Simulation summary

Within PBEsol, rhombohedral tetraboron carbide is found to have an average volume per atom of 7 Å³/atom.

Within PBE+U, Cu₄FeAs₂O₁₀ [P-1, #2] is found to have a maximum local spin moment of 4.230 μB.

Within WC, SnGeO₄ [P2/c, #13] (under biaxial strain of -1% in the (001) plane) (remark: doubtful) is found to have a hole effective mass (harmonic mean over directions) of 0.797 m0.

Within PBEsol, SnSi3O8 [C2] (-1.5% uniaxial strain along [010]) is found to have a unit-cell edge length a of 7.220 Å, a unit cell dimension b of 7.068 Å, a lattice constant c of 7.235 Å, a density of 2.977 g/cm^3, a ⟨d_NN⟩ of 1.652 Å and a minimum first-shell distance around O of 1.619 Å.

Within PBE+D3, hcp metallic lithium is found to have an average DOS within approximately ±0.2 eV of the Fermi level of 0.478 states/eV per atom and an average v_F of 7.853 10⁵ m/s.

Within PBEsol, Co₃PtSi₈ [Cmmm, #65] is found to have a density of 6.233 g/cm^3, a ⟨d_NN⟩ of 2.304 Å, a unit-cell edge length a of 7.623 Å, a unit cell dimension b of 10.98 Å, a lattice constant c of 3.796 Å and a Pt-site bond length averaged over the 8 nearest neighbours of 2.459 Å.

BaSrTi₂O₆ (BST 50/50) [R3m, #160] (under biaxial strain of -2% in the (0001) plane) was studied in PET-OMat-S+D3(BJ) (machine-learned potential), where its average volume per atom equals 12 Å³/atom.

monoclinic caesium hydrogen sulfate (-2.4% strain along the [100] axis, no transverse cell relaxation) was studied in LDA, where its CBM effective mass equals 0.51 m0.

Within GW (G₀W₀@PBE), rutile germanium oxide (under biaxial strain of -1% in the (100) plane) is found to have a calculated minimum direct band gap of 3.303 eV. As measured, unstrained GeO2 (rutile, P42/mnm) has a band gap of 4.68 eV (10 K, optical absorption).

LiBiCl6 [R-3] (-1% uniaxial strain along [0001]) was studied in HSE06+D3(BJ), where its calculated minimum direct band gap equals 1.760 eV.

Within PET-MAD-S 1.6 (machine-learned potential), Sn₃Ge₃N₈ [R3, #146] is found to have an elastic tensor component C44 of 61.09 GPa, a Poisson's ratio from the Hill-averaged bulk and shear moduli of 0.305, an empirically predicted hardness H_V of 10.16 GPa, an aggregate compressional wave velocity V_P of 6.230 km s⁻¹, a polycrystalline transverse sound velocity of 3.303 km s⁻¹ and a Debye temperature from elastic wave velocities of 465.2 K.

Within SevenNet-l3i5+D3(BJ) (machine-learned potential), HfZrGe₂O₈ [I-4, #82] (remark: without LO-TO splitting) is found to have a highest optical phonon frequency at Γ of 762 cm⁻¹.